DFT results

With DFT (r2SCAN), we obtain for Ni2SiGe in Pmc21 a density of states within about 0.2 eV of the Fermi level of 0.242 states/eV per atom.
Calculations on the (010) facet of AlGaLi2O4 in C2/m, No. 12 (7.1 Å thick) with PBE+D3 yield an electron affinity of 3.09 eV.
With GLLB-SC, we obtain for an ultrathin sheet of HfSSe in P-3m1, No. 164 (3 monolayers) a calculated smallest direct gap of 2.386 eV.
Calculations on CdMgO4Zn2 in P3m1, No. 156 with MACE-MPA-0 (machine-learned potential) yield a formation energy of -1.74 eV per atom.
Calculations on the (010) facet of ordered Si0.5Ge0.5 in Pmm2, No. 25 (H-capped slab of thickness 5.9 Å) with rVV10 yield an ionization energy of 4.87 eV.
Calculations on Ti3MoN2 in Imm2 with optB88-vdW yield a density of states within about 0.2 eV of the Fermi level of 0.721 states/eV per atom.
With WC, we obtain for a Ge-for-Ga substitution (Ge_Ga) in a sheet of GaInSeTe (1 in every 9 substituted) (remark: doubtful) a net spin moment of the cell of 0.500 μB and a largest spin moment on one atom of 0.095 μB.
With DFT (LDA), we obtain for Ag5NiSn2 in Pmm2, No. 25 a lattice constant a of 4.565 Å, a lattice constant b of 5.713 Å and a lattice constant c of 5.098 Å.
With PBE+D3(BJ), we obtain for MoS4Zr in Pmmn, No. 59 a lattice constant a of 3.316 Å, a lattice constant b of 11.73 Å, a lattice constant c of 5.856 Å, a density of 4.598 g/cm³, a mean distance to the nearest neighbour of 2.442 Å and a mean spacing of the layers of 5.866 Å.
Calculations on a P-for-Se substitution (P_Se) in In4SSeTe2 in P3m1, No. 156 (1 in every 4 substituted) with PBE+D3(BJ) yield a lattice constant a of 4.141 Å, a lattice constant c of 16.47 Å, a mean distance from the doped site to its 3 nearest neighbours of 2.547 Å and a change in volume per atom of -1.587 %.
Calculations on Ba2HfO9SrTi2 in P3m1, No. 156 with SevenNet-l3i5 (machine-learned potential) yield a formation energy of -3.19 eV per atom.
With revTPSS, we obtain for a neutral Mo vacancy (V_Mo) (3-fold site) in CHfMoN in P3, No. 143 (36-atom supercell) a density of states within about 0.4 eV of the Fermi level of 0.314 states/eV per atom.
Calculations on Ge4SSe3 in Pm with DFT (r2SCAN) yield a calculated widest gap near the Fermi level of 1.211 eV and a calculated gap between filled and empty levels of 1.211 eV. In the lab, GeS0.25Se0.75 (alloy, Pnma) shows a band gap of 1.27 eV (nanostructure, diffuse reflectance).
Calculations on the (111) surface of W in Pm-3n (6.9 Å film) with DFT (r2SCAN) yield a density of states within about 0.2 eV of the Fermi level of 0.901 states/eV per atom.
Calculations on IrRu3Se8 in R-3, No. 148 with DFT-PBEsol yield a volume of 17.4 Å³ per atom.
With PET-OMAD-S+D3(BJ) (machine-learned potential), we obtain for InN6Sc3Y2 in Cm, No. 8 a bulk modulus of 189 GPa.
Calculations on a neutral W vacancy (V_W) in 2H-tungsten(IV) sulfide (supercell size: 24 atoms, chemical potential limit: W-rich) with PBE+D3(BJ) yield a formation energy of 6.45 eV.
With revPBE, we obtain for the (110) surface of zinc-blende InP in F-43m (10.5 Å film) a calculated band gap of 1.14 eV. In experiments on bulk InP (F-43m), the band gap is 1.41 eV.
With DFT-PBEsol, we obtain for S2SeTeZn4 in Pm, No. 6 a hole mass (harmonic mean over directions) of 0.238 m_e, a shear modulus (Hill average) of 29.29 GPa, a Young's modulus (Hill average) of 76.46 GPa, a highest zone-centre vibration of the computed cell of 302.8 cm⁻¹, an energy of mixing from Zn4S3Se and Zn4Te3Se in the Amm2 structure of 40.97 meV/atom and a Poisson's ratio (Hill average) of 0.305.
Calculations on the (010) facet of ordered Hf0.5Ti0.5Si in P21/m, No. 11 (5.5 Å thick) with DFT-PBE yield a work function of 3.74 eV.
Calculations on an ultrathin sheet of S2Se2SnTi in C2/m, No. 12 (1L) with optB88-vdW (remark: doubtful: it includes the strain energy of another functional's geometry) yield a formation energy of -0.78 eV per atom.
With PBE+D3(BJ), we obtain for GeSi2C2Sn in P3m1 (remark: doubtful: it includes the strain energy of another functional's geometry) a formation energy of 0.37 eV per atom.
Calculations on the (010) facet of ordered PtSe0.5Te1.5 in Cm, No. 8 (6.0 Å thick) with DFT-PBE yield a calculated band gap of 0.00 eV.
With DFT-PBE, we obtain for an ultrathin sheet of ordered PtSe0.25S1.75 in P3m1, No. 156 (2 monolayers) (remark: doubtful) an electron affinity of 4.91 eV.
Calculations on the (001) facet of Cu (copper) (7.1 Å thick) with DFT-PBEsol yield a density of states within about 0.2 eV of the Fermi level of 0.363 states/eV per atom.
Calculations on a sheet of Ga3Te2Se in Cm (2 layers) with HSE06@PBE yield a calculated band gap of 1.88 eV. In experiments on Ga3Te2Se (alloy, C2/m), the band gap is 1.78 eV (nanostructure, room-temperature photoluminescence).
Calculations on Co5IrMoW in Amm2, No. 38 with MS2 yield a magnetic moment of 0.51 μB per atom.
Calculations on the (110) surface of Ta2CuAl in Pmmm (7.0 Å film) with DFT-PBE yield a density of states within about 0.2 eV of the Fermi level of 0.944 states/eV per atom.
Calculations on Au2Ag in P-3m1 with DFT-PBEsol yield a lattice constant a of 2.880 Å and a lattice constant c of 7.031 Å.
Calculations on Be2BrCl3 in Cm with PBE+D3(BJ) yield an electron effective mass of 0.47 electron masses.
With DFT (r2SCAN), we obtain for the (11-20) facet of lithium niobite (LiNbO2) (4.3 Å thick) an electron affinity of 2.75 eV.
Calculations on ordered GaP0.8Sb0.2 in Imm2, No. 44 with MS2 yield a calculated band gap of 0.92 eV.